Task: estimate the SCAN result for PdNiGeSi [Pmm2] (remark: doubtful: it includes the strain energy of another functional's geometry).
Answer: heat of formation -0.36 eV/atom

Task: estimate the DFT (PBE) result for Ti2VTa2C5 [R-3m] (under biaxial strain of +1.5% in the (0001) plane).
Answer: lattice strain perpendicular to the (0001) planes -0.937 %

Q: What does hybrid DFT (HSE06) give for BaFeO3 [Pm-3m] (+0.75% [001]/[110] shear strain)?
A: The total magnetic moment per atom is 0.80 μ_B/atom.
In experiments on unstrained BaFeO3 (cubic perovskite, Pm-3m), the saturation moment per atom is 0.7 μB (powder, in a saturating field, magnetisation).

Task: estimate the DFT (PBE) result for Co2Ag2AlP [P3m1].
Answer: heat of formation -0.03 eV/atom